First-principles data

When CsMnBiCl6 [P312] is calculated with PBEsol, the largest atomic spin magnetic moment is 4.437 μ_B.

We ran r²SCAN on a Ta-for-Ca substitution (TaCa) (10-fold site) in Ca3SiO [Imma, no. 74] (1 in every 18 substituted) (remark: doubtful) and found that its largest atomic spin magnetic moment is 1.239 μ_B.

We ran PBEsol on CaCr2Se4 [P2/m] and found that its largest atomic spin magnetic moment is 2.937 μ_B.

We ran PBEsol on ScMnF5 [C2/c, no. 15] and found that its largest atomic spin magnetic moment is 4.230 μ_B.

We ran PBEsol+SOC on Cs2FeH4 [I4/mmm, no. 139] and found that its largest atomic spin magnetic moment is 2.032 μ_B and its maximum magnitude of the site-projected orbital moment is 0.194 μ_B.

When a Se-for-Sb substitution (SeSb) in BaMg2Sb2 [C2/c, no. 15] (1 in every 16 substituted) is calculated with GAM, the largest atomic spin magnetic moment is 0.018 μ_B.

We ran GAM on Sr2FeNbO6 [P21/c] (remark: not the ground state) and found that its largest atomic spin magnetic moment is 4.037 μ_B.

When the (1 0 0) surface of gadolinium aluminate perovskite [Pnma, no. 62] (10.6 Å thick film) is calculated with PBEsol, the largest atomic spin magnetic moment is 6.869 μ_B.

We ran PBEsol on MnCo4Ga3 [R-3m, no. 166] and found that its largest atomic spin magnetic moment is 2.912 μ_B.

When CuMoO4-III [P-1] is calculated with vdW-DF-cx (remark: not the ground state), the largest atomic spin magnetic moment is 0.001 μ_B.

When a neutral vacancy on the O sublattice (VO) in Sr2FeNiO6 [Fm-3m, no. 225] (supercell size: 40 atoms) is calculated with r²SCAN+rVV10, the largest atomic spin magnetic moment is 2.939 μ_B.

When Ba4FeBi3O12 [Im-3m] is calculated with HSE12, the largest atomic spin magnetic moment is 4.165 μ_B.

When the (0 0 1) surface of perovskite InCrO3 (10.3 Å thick film) is calculated with HISS (remark: not the ground state), the largest atomic spin magnetic moment is 2.608 μ_B.

When Cs2MnCl6 [Fm-3m, no. 225] is calculated with r²SCAN+rVV10, the largest atomic spin magnetic moment is 3.002 μ_B.

We ran MS0 on CoAl2TeO8 [Cmmm, no. 65] and found that its largest atomic spin magnetic moment is 0.578 μ_B.

We ran LDA on CuC4N2H4Cl2 [C2/m, no. 12] and found that its largest atomic spin magnetic moment is 0.468 μ_B.

When CaFeTeO6 [P312] is calculated with r²SCAN, the largest atomic spin magnetic moment is 3.402 μ_B.

We ran PBEsol+SOC on kieserite-type H2NiSeO5 and found that its largest atomic spin magnetic moment is 1.583 μ_B and its maximum magnitude of the site-projected orbital moment is 0.143 μ_B.

We ran LDA on Tl2MnBr6 [Fm-3m] and found that its largest atomic spin magnetic moment is 2.739 μ_B, its E_MAE (easy axis > 0) is 0.000 meV per atom, its magnetocrystalline anisotropy energy density (positive for an easy axis) is 0.000 MJ/m³ and its orbital magnetic moment μL of the most magnetic species is 0.060 μ_B.

We ran r²SCAN on NaRuF6 [C2, no. 5] and found that its largest atomic spin magnetic moment is 2.184 μ_B.

We ran r²SCAN on a Fe-for-Co substitution (FeCo) (site 2 of 3) in Mn3Co4Pt [P-4m2, no. 115] (1 in every 16 substituted) (remark: doubtful) and found that its largest atomic spin magnetic moment is 3.956 μ_B.

When neutral Pu on the Na site (site 2 of 3) in Na$_{5}$PuO$_{6}$ [C2/m, no. 12] (supercell size: 36 atoms) is calculated with PBEsol (remark: doubtful), the largest atomic spin magnetic moment is 3.161 μ_B.

When potassium ferrite (KFeO2) [I-42d, no. 122] is calculated with OFR2, the largest atomic spin magnetic moment is 3.541 μ_B. When KFeO2 (Pbca) is measured, the ordered moment is 3.91 μB (for Fe).

When Na2Mn3Cl8 [R-3m, no. 166] is calculated with TASK, the largest atomic spin magnetic moment is 4.636 μ_B.